DFT results

According to DSH, orthorhombic SiS2 (space group Ibam) (+1.8% shear strain between [100] and [010]) (remark: doubtful: differences from other cells or methods may come from unequal k-meshes, smearings or other settings) has a calculated lowest direct bandgap of 5.167 eV.

According to DD-RSH-CAM, Na$_2$LiAg$_3$C$_6$ (space group R32) (+1.5% uniaxial strain along [11-20]) has a calculated lowest direct bandgap of 4.764 eV.

At the HSE06 level, Cs$_3$K$_2$AgSb$_2$ (space group R$\bar{3}$m) (-4.5% biaxial strain in the (0001) plane) shows a calculated lowest direct bandgap of 2.136 eV, an E(ε) − E(0) of 22.14 meV per atom and a mean in-plane stress σ$_∥$ (positive = tensile) of -2.032 GPa.

At the PBEsol level, Ti$_4$Ni$_4$In$_2$BiSb (space group I$\bar{4}$) (-0.5% biaxial strain in the (001) plane) shows a calculated lowest direct bandgap of 0.418 eV.

According to MS2, Cs2LiSbCl6 (space group Fm-3m) has a calculated lowest direct bandgap of 3.498 eV.

According to HSE06, NbRhSn (space group F$\bar{4}$3m) (-0.75% uniaxial strain along [111]) has a calculated lowest direct bandgap of 1.524 eV.

At the HISS+SOC level, Ti$_3$GeO$_8$ (space group P$\bar{4}$m2) (on the lattice of Sn3GeO8) shows a calculated lowest direct bandgap of 4.324 eV.

At the vdW-DF2 level, ilmenite sodium niobate (-1% biaxial strain in the (0001) plane) shows a calculated lowest direct bandgap of 3.938 eV. Experimentally, unstrained NaNbO3 (Pbcm) has a smallest direct gap of 4.45 eV (295 K, spectroscopic ellipsometry).

At the PBEsol level, Sr$_3$Al$_2$As$_3$P (space group C2) (-2.4% uniaxial strain along [100]) shows a calculated lowest direct bandgap of 1.212 eV.

According to HSE06, Y$_2$S$_3$ (yttrium sulfide) (space group Fddd) has a calculated lowest direct bandgap of 2.819 eV. Experimentally, Y2S3 (monoclinic, P21/m) has a band gap of 2.58 eV.

At the MN12-SX level, ordered CdS$_{0.2}$Te$_{0.8}$ (space group R3m) shows a calculated lowest direct bandgap of 1.042 eV.

At the rev-vdW-DF2 level, CaB$_2$HfO$_6$ (space group R$\bar{3}$c) (-3.6% biaxial strain in the (0001) plane, other dimensions held) shows a calculated lowest direct bandgap of 5.143 eV.

According to r2SCAN0, SrPbTeO$_6$ (space group P312) (+1.5% shear strain between [0001] and [11-20]) has a calculated lowest direct bandgap of 4.473 eV.

According to r2SCAN, Ca$_2$SrZr$_2$O$_7$ (space group I4/mmm) has a calculated lowest direct bandgap of 3.982 eV.

At the GFN1-xTB (tight binding) level, ordered Sn$_{0.2}$Si$_{0.8}$C (space group R3m) shows a calculated lowest direct bandgap of 2.383 eV.

According to TASK, MgY$_2$SiO$_6$ (space group I4/m) has a calculated lowest direct bandgap of 5.160 eV.

At the PBEsol level, MgZrN2 (space group R-3m) (at 5 GPa) shows a calculated lowest direct bandgap of 1.984 eV.

At the PBEsol level, CaAl$_2$O$_4$ (monocalcium aluminate) (space group P2$_1$/m) (+2.4% uniaxial strain along [100], other dimensions held) shows a calculated lowest direct bandgap of 5.044 eV.

At the r2SCAN+D3(BJ) level, InGeAsS (space group P3m1) shows a calculated lowest direct bandgap of 0.908 eV.

At the HSE06 level, ordered Sc$_{0.5}$In$_{0.5}$N (space group C2/m) (+1.2% uniaxial strain along [001]) shows a calculated lowest direct bandgap of 2.610 eV.

According to WC, K$_2$YO$_6$I (space group Fm$\bar{3}$m) has a calculated lowest direct bandgap of 2.426 eV.

According to HSE06, CsMgAgS$_2$ (space group Cmme) has a calculated lowest direct bandgap of 3.376 eV.

At the PBE0 level, O (oxygen) (space group Cmcm) shows a calculated lowest direct bandgap of 2.728 eV.

At the HSEsol level, BaPbCdO$_2$Br$_2$ (space group Cm) shows a calculated lowest direct bandgap of 3.703 eV.

At the HSE06 level, CaZn$_5$O$_6$ (space group C222) shows a calculated lowest direct bandgap of 2.895 eV.

At the PBEsol level, scheelite SrWO4 (space group I41/a) (-1.6% uniaxial strain along [110]) shows a calculated lowest direct bandgap of 4.412 eV.

At the HSE06 level, RbHgInBr$_6$ (space group P312) shows a calculated lowest direct bandgap of 3.342 eV.

According to HSE06, ordered Sn$_{0.5}$Ge$_{2.5}$N$_4$ (space group F$\bar{4}$3m) has a calculated lowest direct bandgap of 3.133 eV.

According to r2SCAN+D4, CsC (space group P-62m) has a calculated lowest direct bandgap of 3.348 eV.

According to HSE06, Mg$_2$AgGaSe$_4$ (space group I$\bar{4}$2m) (+1.12% shear strain between [100] and [001]) has a calculated lowest direct bandgap of 2.479 eV.

At the PBE0 level, GaBNAs (space group P$\bar{6}$m2) (at 1.5 GPa) shows a calculated lowest direct bandgap of 1.172 eV.

According to PBEsol, CdZn2In2O6 (space group R3m) (-3% biaxial strain in the (11-20) plane) has a calculated lowest direct bandgap of 0.451 eV.